Simulation summary

NaNi₂AlSe₄ [I4̄2m]
functional: DFT-PBEsol
density of states within about 0.2 eV of the Fermi level: 0.373 states/eV per atom
shear modulus (Hill average): 14.91 GPa
Young's modulus (Hill average): 41.04 GPa
elastic constant C11: 115.0 GPa
elastic constant C12: 80.42 GPa
elastic constant C13: 45.18 GPa

Nb₅WCr₄ [P4/mmm]
functional: DFT (r2SCAN)
density of states within about 0.2 eV of the Fermi level: 0.901 states/eV per atom
shear modulus (Hill average): 57.19 GPa
Young's modulus (Hill average): 157.8 GPa
elastic constant C11: 363.4 GPa
elastic constant C12: 144.9 GPa
elastic constant C13: 145.3 GPa

MnC₁₈N₅H₁₆O₄ [P1̄]
functional: mBEEF
net magnetic moment: 0.1 μB per atom

BeMg₃Te₄ [P4̄m2]
functional: DFT (r2SCAN)
formation energy: -0.9 eV per atom

Sc₄AsO₄ [I4/m]
functional: DFT (r2SCAN)
volume: 14 Å³ per atom

Ir₈Ge [I4/mmm], on the lattice of Ni8Ge
functional: DFT-PBEsol
density of states within about 0.2 eV of the Fermi level: 0.785 states/eV per atom

TaC [P63/mmc], started as wurtzite
functional: DFT (r2SCAN)
density: 12.24 g/cm³
mean distance to the nearest neighbour: 2.140 Å
lattice constant a: 3.706 Å
lattice constant c: 4.401 Å
shortest distance from Ta to another atom: 2.140 Å
lab value: TaC (NaCl type, Fm-3m): density 14.5 g/cm³ (X-ray density)

N [P6₃/mmc]
functional: evGW@r²SCAN
calculated smallest direct gap: 15.26 eV
lab value: N2 (Pa-3): optical gap 8.5 eV (film, 6 K, VUV absorption)

C2H6Cl5SeTa [Cmc21], +3.38% shear strain between [001] and [100]
functional: PBE0
calculated band gap: 4.0 eV

Fe₂ZnSn₄ [R3̄m]
functional: DFT (r2SCAN)
remark: not the ground state
volume: 21 Å³ per atom

post-aragonite SrCO₃
functional: mTASK
remark: doubtful
mean electron effective mass: 2.50 electron masses

SnPt2S2Se4 [P3m1], +1.5% uniaxial strain along [0001]
functional: r²SCAN+D3(BJ)
mean transverse strain: -0.156 %

HfZr₃Ni₂Ge₂Si₂ [Cm], at 2.5 GPa
functional: PET-OMat-S (machine-learned potential)
volume: 16 Å³ per atom

LiAlSe₂ [I4̄2d]
functional: vdW-DF-C09
remark: doubtful: it includes the strain energy of another functional's geometry
formation energy: -1.1 eV per atom

MnPt₇ [I4/mmm]
functional: DFT-PBEsol
net magnetic moment: 0.0 μB per atom

LiSbS₂ [Pnma], at 3 GPa
functional: DFT (r2SCAN)
median energy of the optical transitions: 4.551 eV

FePt₄Zn [P4/mmm], -4.5% biaxial strain in the (001) plane
functional: DFT (r2SCAN)
net magnetic moment: 0.6 μB per atom

In₄PAsSb₂ [Amm2], at 1 GPa
functional: DFT-PBEsol
volume: 30 Å³ per atom

Pb2ZrTaO6 [Fm-3m]
functional: hybrid DFT (HSE06)
bulk modulus: 187 GPa

Ba₄Hf₃O₁₀ [I4/mmm], -1% uniaxial strain along [001]
functional: PET-OMAD-S (machine-learned potential)
volume: 15 Å³ per atom

V2RhAuNi8 [P-4m2]
functional: DFT (r2SCAN)
calculated band gap: 0.0 eV

RbRhS₂ [R3m]
functional: DFT-PBEsol
remark: without LO-TO splitting
highest zone-center phonon frequency: 325 cm⁻¹

FeCo₄Zn [C2/m]
functional: MACE-MPA-0 (machine-learned potential)
volume: 12 Å³ per atom

Sc₂Ge₂O₅ [P3̄m1]
functional: DFT (r2SCAN)
calculated band gap: 1.1 eV

Mo₂AlN [P6₃/mmc], +2% biaxial strain in the (11-20) plane, other dimensions held
functional: PET-OMat-S (machine-learned potential)
energy relative to the unstrained cell: 15.07 meV/atom
mean in-plane stress, positive in tension: 8.980 GPa

ScSbGa2O6 [R3]
functional: DFT-PBEsol
formation energy: -2.1 eV per atom

Sc₆FeAg₂ [Amm2], +1.6% biaxial strain in the (010) plane, other dimensions held
functional: MACE-MPA-0 (machine-learned potential)
remark: doubtful
energy relative to the unstrained cell: 3.974 meV/atom
mean in-plane stress, positive in tension: 1.820 GPa

Ni₃AlAg₂Cu₉ [Cm]
functional: DFT-PBEsol
volume: 12 Å³ per atom

KNaCeCl6 [Cm]
functional: DFT (r2SCAN)
remark: doubtful: it includes the strain energy of another functional's geometry
formation energy: -2.2 eV per atom

Al3NiRu [P3m1]
functional: rSCAN
formation energy: -0.6 eV per atom

CoRh6Pd [P4/mmm]
functional: HISS
net magnetic moment: 0.5 μB per atom

Cs₂PtF₆ [P3̄m1]
functional: rev-vdW-DF2
volume: 19 Å³ per atom